compound  symmetry  system  functional  volume [Å³ per atom]  lab value
cubic Ti2MnPd20C6  Fm-3m, no. 225  -  GGA-PBE  13  -
HfGe3O8  Cmmm  -  GGA-PBE  11  -
Ti4S7Se  R3m  -  PET-OMAD-S (machine-learned potential)  19  -
rhombohedral In4NPAs2  R3m, no. 160  -  GFN1-xTB (tight binding)  24  -
hexagonal diamond (C)  -  -  SevenNet-0 (machine-learned potential)  6  volume = 5.56 Å³/atom (diffraction)
orthorhombic Nb2CN  Pmmn, no. 59  uniaxial strain ∥ [001]: +2%  GGA-PBEsol  11  -
monoclinic GeTi5C5Sn  Cm, no. 8  -  GGA-PBEsol  12  -
orthorhombic ordered TiSi0.75Ge0.25  Fmmm, no. 69  -  GGA-PBEsol  14  -
tetragonal Sr2ZrSnO6  P4/mmm, no. 123  -  SevenNet-l3i5 (machine-learned potential)  14  -
rhombohedral Hf2ZrSiO8  R3m, no. 160  -  r²SCAN  10  -
tetragonal Sr2NbTiO6  P4/mmm, no. 123  uniaxial strain ∥ [001]: -2%  PET-OMAD-S (machine-learned potential)  12  -
tetragonal RbGaH4  I-4m2, no. 119  -  DFT-LDA  15  -
orthorhombic MnCoFe6  Pmm2, no. 25  under an applied pressure of 8 GPa  CHGNet 0.3.0 (machine-learned potential)  10  -
NaTl-type LiCd  Fd-3m  -  PET-OMat-S (machine-learned potential)  19  -
cinnabar-type HgSe  -  +1.5% (10-10) biaxial strain  GGA-PBEsol  26  unstrained HgSe (F-43m): volume = 28.07 Å³/atom (diffraction)
wurtzite ZnS  P6_3mc, no. 186  +1.5% (10-10) biaxial strain  GGA-PBEsol  20  unstrained ZnS (P63mc): volume = 19.81 Å³/atom (diffraction)
Mg4SeTe3  I-42m  -  MACE-MPA-0 (machine-learned potential)  32  -
cubic perovskite MgTiO3  -  -  rigid-ion Morse (force field)  11  MgTiO3 (R-3): volume = 10.25 Å³/atom (diffraction)
orthorhombic CoPd  Cmmm, no. 65  uniaxial strain ∥ [001]: -2%  MACE-MPA-0 (machine-learned potential)  13  -
tetragonal BaAl4  I4/mmm, no. 139  under an applied pressure of 1 GPa  r²SCAN  23  -
hexagonal Ru6GaSn  P-6m2, no. 187  -  SevenNet-l3i5 (machine-learned potential)  15  -
SiGe  R-3m  -  PET-OMat-S (machine-learned potential)  22  -
Cd3Se2Te  P3m1  -  GGA-PBEsol  30  -
rock-salt NaBr  -  +1.5% (001) biaxial strain  PET-OMat-S (machine-learned potential)  28  unstrained NaBr (Fm-3m): volume = 26.64 Å³/atom (diffraction)